First-principles data

HSE06 run on Cs₂MoOBr₅(1 0 0) surface in I4mm, 3.7 Å thick finished: theoretical Eg = 2.72 eV
HSE06 run on Ta₃In(1 1 0) surface in P4/mmm, 7.2 Å thick finished: theoretical Eg = 0.00 eV
MS0 run on BaSr₂IrO₆ in C2/m finished: theoretical Eg = 0.00 eV
HSE06 run on Zr₂RuRh in Amm2 finished: theoretical Eg = 0.00 eV
HSE06 run on Sc₃SeS₂(0 0 1) surface in Immm, 22.2 Å thick finished: theoretical Eg = 0.00 eV
HSE06 run on InTaO₄ in Cmmm finished: theoretical Eg = 4.19 eV
HISS run on Mg₃RhCu₂In₃ in P6̄2m finished: theoretical Eg = 0.00 eV
PBEsol run on Zr₂Ti₂N₃(0 0 1) surface in C2/m, 10.2 Å thick finished: theoretical Eg = 0.00 eV
DD-r2SCANH run on CaZnO₂ in Pnma finished: theoretical Eg = 4.57 eV
DD-r2SCANH run on ordered KI₁.₅Br₀.₅ in C2/m finished: theoretical Eg = 3.78 eV
PBEsol+DMFT run on FePt₂Ga in I4/mmm finished: theoretical Eg = 0.00 eV
evGW0@r2SCAN run on Li₂O in P4₂/mnm finished: theoretical Eg = 6.11 eV; vs measured: Li2O (Fm-3m): band gap = 8.0 eV
vdW-DF2 run on Sc3Rh in Pnma, (010) surface, 8.4 Å film finished: theoretical Eg = 0.00 eV; vs measured: bulk Sc3Rh (phase not stated): band gap = 0 eV (a metal, no gap)
r2SCAN run on Ba₃Mg₂(1 1 0) surface in P4/mmm, 12.1 Å thick finished: theoretical Eg = 0.00 eV
HSE06 run on NbSnTe₃Se in Pm finished: theoretical Eg = 0.00 eV
LDA run on WRuNiSi₃(112̄0) surface in R3m, 7.8 Å thick finished: theoretical Eg = 0.00 eV
vdW-DF-cx run on ramsdellite TiO₂ finished: theoretical Eg = 2.60 eV; vs measured: TiO2 (phase not stated): band gap = 3.0 eV (298 K)
r2SCAN run on Ti₄Pt₅Zn(1 0 1) surface in P4/mmm, 11.1 Å thick finished: theoretical Eg = 0.00 eV
PBEsol run on WMn₂Al in Fm3̄m finished: theoretical Eg = 0.00 eV
HSE06 run on AuInBi(112̄0) surface in P3m1, 4.7 Å thick finished: theoretical Eg = 0.00 eV
N12 run on Sc4RuCo in I422, (100) surface, 9.4 Å film finished: theoretical Eg = 0.00 eV
HSE06 run on Fe₄Co(0 1 0) surface in Fmmm, 7.9 Å thick finished: theoretical Eg = 0.00 eV
r2SCAN run on Hf₂CoNiGe₄ in Pm finished: theoretical Eg = 0.00 eV
r2SCAN run on Ga4AlN3P2 in C2, (100) surface, 15.4 Å film finished: theoretical Eg = 0.78 eV